r2SCAN gives a silicon interstitial defect (Si$_{\mathrm{i}}$) in orthorhombic PbZrO$_3$ (remark: with the framework broken) an E$_{bind}$ (single Si interstitial) of -2.64 eV.
r2SCAN gives NaAgGe (Pnma, no. 62) a volume per atom of 20.6 A^3/atom.
r2SCAN gives Y6Bi17FeO36 (P1) a volume per atom of 17.1 A^3/atom.
HSE06 predicts that AlSiCN (P3m1, no. 156) has a calculated smallest direct gap of 5.38 eV.
r2SCAN predicts that Mg2HfIr3 (Cmmm) has a density of 14.28 g/cm³, a ΔE vs. competing phases of -5 meV atom⁻¹, a cohesion energy of 5.94 eV/atom and a D(E$_F$) of 0.26 per eV per atom.
r2SCAN predicts that the (101) surface of ordered Ga$_{0.5}$Al$_{0.5}$O (Ima2, no. 46) has a surface energy per unit area of 0.82 J/m^2.
rev-vdW-DF2 gives In$_3$Se$_4$ (R$\bar{3}$m, no. 166) a volume per atom of 25.5 A^3/atom.
r2SCAN+rVV10 predicts that AuIn$_{24}$As$_7$Se$_{48}$ (P1, no. 1) has an E$_f$ of -0.49 eV/atom.
r2SCAN predicts that the (5-4-13) surface of Fe8Al (R-3) has a work function of 4.07 eV.
r2SCAN+rVV10 gives the (001) surface of Os$_2$Si$_3$ (P$\bar{4}$c2, no. 116) (remark: the crystal distorts in a learned potential) a semilocal ionization energy of 4.80 eV and an electron affinity at the semilocal level of 3.96 eV.
r2SCAN gives wurtzite-kesterite Cu2ZnGeS4 an E$_f$ of -0.57 eV/atom.
r2SCAN gives Cu$_2$ZnO$_4$ (I4$_1$/amd, no. 141) a K$_0$ of 96 GPa.
HSE06 gives Hg$_2$W$_2$O$_7$ (P2/c, no. 13) a calculated band gap of 3.12 eV.
r2SCAN gives PrInO3 (Pnma) (remark: 4f levels left out) a calculated band gap of 3.39 eV.
r2SCAN gives the (40$\bar{1}$) surface of ReGe$_2$ (C2/m, no. 12) a work function of 4.72 eV.
r2SCAN predicts that RbV$_3$O$_8$ (P2$_1$/m, no. 11) has a shear elastic modulus of 17 GPa and a Young's modulus of 43 GPa.
r2SCAN predicts that Y$_2$PtGa (P2$_1$/m, no. 11) has a density of 8.02 g/cm³, a ΔE vs. competing phases of 28 meV atom⁻¹, a cohesion energy of 5.22 eV/atom and a D(E$_F$) of 0.70 per eV per atom.
r2SCAN gives AgCd15Be8O24 (P1) a calculated band gap of 0.67 eV.
r2SCAN gives Cd$_{16}$OS$_{16}$ (Cm, no. 8) (no spin) a density of 4.70 g/cm³ and a cohesion energy of 2.82 eV/atom.
r2SCAN predicts that MgTiNi (P4/nmm, no. 129) has a volume per atom of 15.7 A^3/atom.
DD-RSH-CAM with spin-orbit coupling predicts that Rb3GeSe3 (C2/c) has a calculated band gap of 3.67 eV.
HSE06 with spin-orbit coupling where it matters, averaged at 300 K, over all directions gives CdZnGe$_2$P$_4$ (I$\bar{4}$, no. 82) an average hole effective mass (HSE06) of 0.49 mₑ.
r2SCAN predicts that LiIr$_4$Al$_3$ (I4/mmm, no. 139) has a K$_0$ of 227 GPa.
a hybrid's calculation of manganese's light (HSE06 ΔSCF on r2SCAN+U's structure, scaled to measurement) gives Mg$_6$SiO$_8$ (Fm$\bar{3}$m, no. 225) a luminescence energy of divalent manganese of 1.583 eV.
r2SCAN+rVV10 gives the (110) surface of ScAsS (P4/nmm, no. 129) a work function of 4.51 eV.
r2SCAN+rVV10 gives Cd$_4$BeTe$_5$ (P3m1, no. 156) a K$_0$ of 44 GPa.
r2SCAN+rVV10 predicts that a neutral cadmium vacancy (V$_{\mathrm{Cd}}$) in MgCd$_2$S$_3$ (Cmc2$_1$, no. 36) (Cd-rich) has a ΔE$_f$ of 4.60 eV.
r2SCAN gives Sc$_2$Mg$_2$Hf (I4/mmm, no. 139) a volume per atom of 23.2 A^3/atom.
r2SCAN predicts that a fluorine interstitial defect (F$_{\mathrm{i}}$) in Nb$_8$Ni$_2$PdSb$_4$ (I$\bar{4}$2m, no. 121) has an E$_{bind}$ (single F interstitial) of 2.20 eV, a change in cell volume induced by one extra fluorine atom of 12.3 Å3 and a change in total magnetic moment of the cell on adding one F atom of 0.00 μ_B.
Experiment gives Sn3N4 (Fd-3m) a band gap of 1.6 eV (γ, spinel, direct, approximate) and a band gap of 1.6 eV (powder, soft X-ray absorption and emission spectroscopy). HSE06 predicts that spinel Sn$_3$N$_4$ has a calculated smallest direct gap of 1.64 eV and a calculated E$_{gap}$ with SO coupling of 1.64 eV.
r2SCAN predicts that NaTa$_3$O$_8$ (P2$_1$/c, no. 14) has an E$_f$ of -3.02 eV/atom.
r2SCAN gives ScZr$_3$N (Pmn2$_1$, no. 31) a Wulff shape elongation of 1.05, an equilibrium crystal shape (ECS) flatness of 1.148, a Wulff area fraction of the main facet family of 38 %, a weighted surface energy of the Wulff shape of 1.72 J/m^2, a formation energy of a 5-nanometer particle of -0.549 eV/atom and a Wadell sphericity of the Wulff polyhedron of 0.95.